Pd4S (space group P-42_1c) by r²SCAN => elastic modulus C33 198.5 GPa, elastic modulus C44 33.78 GPa, Poisson's ratio ν_H in the Hill approximation 0.383, aggregate compressional wave velocity V_P 4.546 km/s, speed of sound (shear waves, polycrystal) 1.983 km/s, Debye temperature from elastic wave velocities 271.0 K
MoTa2W9 (space group P-3m1) by GGA-PBEsol => elastic modulus C33 475.0 GPa, elastic modulus C44 150.9 GPa, Poisson's ratio ν_H in the Hill approximation 0.297, aggregate compressional wave velocity V_P 5.178 km/s, speed of sound (shear waves, polycrystal) 2.784 km/s, Debye temperature from elastic wave velocities 368.0 K
MnPd4Ti3 (space group P4/mmm) by GGA-PBEsol => elastic modulus C33 216.6 GPa, elastic modulus C44 60.77 GPa, Poisson's ratio ν_H in the Hill approximation 0.384, aggregate compressional wave velocity V_P 5.250 km/s, speed of sound (shear waves, polycrystal) 2.281 km/s, Debye temperature from elastic wave velocities 315.2 K
La3NiRh2Sn3 (space group P-62m) by GGA-PBEsol => elastic modulus C33 158.6 GPa, elastic modulus C44 52.72 GPa, Poisson's ratio ν_H in the Hill approximation 0.312, aggregate compressional wave velocity V_P 4.256 km/s, speed of sound (shear waves, polycrystal) 2.224 km/s, Debye temperature from elastic wave velocities 264.9 K
GeIrTi (space group P-6m2) by r²SCAN => elastic modulus C33 356.9 GPa, elastic modulus C44 64.31 GPa, Poisson's ratio ν_H in the Hill approximation 0.321, aggregate compressional wave velocity V_P 5.278 km/s, speed of sound (shear waves, polycrystal) 2.710 km/s, Debye temperature from elastic wave velocities 366.7 K; vs measured: GeIrTi (Pnma): Debye temperature = 399 K (polycrystal, calorimetric, T^3 term of low-temperature specific heat)
AgLa5Pb3 (space group P6_3/mcm) by GGA-PBEsol => elastic modulus C33 62.83 GPa, elastic modulus C44 22.28 GPa, Poisson's ratio ν_H in the Hill approximation 0.301, aggregate compressional wave velocity V_P 3.106 km/s, speed of sound (shear waves, polycrystal) 1.656 km/s, Debye temperature from elastic wave velocities 175.3 K; vs measured: Debye temperature = 142 K (from the low-temperature heat capacity, on a single crystal)
AuNi2Sn2 (space group P3m1) by GGA-PBEsol => elastic modulus C33 237.6 GPa, elastic modulus C44 39.31 GPa, Poisson's ratio ν_H in the Hill approximation 0.357, aggregate compressional wave velocity V_P 4.175 km/s, speed of sound (shear waves, polycrystal) 1.970 km/s, Debye temperature from elastic wave velocities 258.4 K
CaLa5 (space group P4/mmm) by GGA-PBEsol => elastic modulus C33 39.76 GPa, elastic modulus C44 20.55 GPa, Poisson's ratio ν_H in the Hill approximation 0.246, aggregate compressional wave velocity V_P 2.807 km/s, speed of sound (shear waves, polycrystal) 1.629 km/s, Debye temperature from elastic wave velocities 164.7 K
Sn2Te2Se (space group R-3m) by rVV10 => elastic modulus C33 45.99 GPa, elastic modulus C44 3.00 GPa, Poisson's ratio ν_H in the Hill approximation 0.406
Ga2SeY2 (space group R-3m) by GGA-PBEsol => elastic modulus C33 103.8 GPa, elastic modulus C44 61.34 GPa, Poisson's ratio ν_H in the Hill approximation 0.220, aggregate compressional wave velocity V_P 5.005 km/s, speed of sound (shear waves, polycrystal) 2.999 km/s, Debye temperature from elastic wave velocities 355.6 K